Calculations on AlIn4N6Sc (P3m1, trigonal) with PET-MAD-S 1.6 (machine-learned potential) yield an E_form of -0.61 eV per atom.

With r2SCAN+rVV10, we obtain for HO2Sc (Cmc2_1, orthorhombic) (pressure: 2 GPa) (remark: doubtful) an orientationally averaged effective hole mass (harmonic average) of 1.063 mₑ.

As measured, LaSn3 (Pm-3m) has a volume of 27.34 Å³/atom (diffraction). With PBEsol+D3, we obtain for L12 lanthanum tristannide (Pm-3m, cubic) a V/N of 25.8 Å³ per atom.

Calculations on Cd2N4WZn (Pc, monoclinic) with r2SCAN yield a conduction-band effective mass of 0.76 mₑ.

With PET-OMat-S (machine-learned potential), we obtain for Ni3Rh5 (Cmm2, orthorhombic) a V/N of 13.0 Å³ per atom.

Calculations on GeSi2 (P3m1, trigonal) with PET-OMat-S (machine-learned potential) yield a V/N of 21.4 Å³ per atom.

With PBE, we obtain for ordered Ge1.5Sn1.5N4 (P-6, hexagonal) a GH of 51.84 GPa, a Young's modulus E in the Hill approximation of 132.9 GPa, a C11 of 162.8 GPa, a C12 of 81.15 GPa and a C13 of 40.73 GPa.

Calculations on NbNi6V (C2/m, monoclinic) (+2% uniaxial deformation along [001]) with PBEsol yield a density of electronic states g(E) within roughly 0.2 eV on either side of the Fermi level of 0.534 states/eV per atom, an E_strained − E_unstrained of 2.417 meV per atom and a uniaxial tensile stress (negative in compression) of 3.481 GPa.

With LDA, we obtain for P2Se3V3 (P-62m, hexagonal) (remark: doubtful: it includes the strain energy of another functional's geometry) an E_form of -0.32 eV per atom.

Experimentally, IrTi3 (Pm-3n) has a = 5.012 Å (experimental value quoted from ICSD 641115). Calculations on A15 IrTi3 (Pm-3n, cubic) with r2SCAN yield an a of 5.000 Å, a density ρ of 8.924 g/cc and an avg. NN distance rNN of 2.574 Å.

Experimentally, Mg2SiO4 (forsterite, Pnma) has a band gap of 8.8 eV. With r2SCAN, we obtain for Mg2SiO4 (Fd-3m) a theoretical energy gap of 5.99 eV.

With PBEsol, we obtain for Hg2PbS2Se (I-4m2, tetragonal) an E_form of -0.20 eV per atom.

In the lab, Mg2Si (Fm-3m) shows a density of 1.99 g/cm³ (antifluorite) and a = 6.35 Å (anti-fluorite, 298 K). With PBEsol, we obtain for dimagnesium silicide (Fm-3m, cubic) a density ρ of 2.018 g/cc, an avg. NN distance rNN of 2.737 Å, an a of 6.320 Å and a mean distance between the silicon site and the 8 closest atoms of 2.737 Å.

With PBE, we obtain for Al6CoPt3 (P3m1, trigonal) a density of electronic states g(E) within roughly 0.2 eV on either side of the Fermi level of 0.327 states/eV per atom.

With PBE+D3, we obtain for ordered InP0.5Sb0.5 (Pmm2, orthorhombic) (remark: doubtful: it includes the strain energy of another functional's geometry) an E_form of -0.12 eV per atom.

With PBE, we obtain for Sn3HfTi2O9 (P4mm) a theoretical energy gap of 0.97 eV.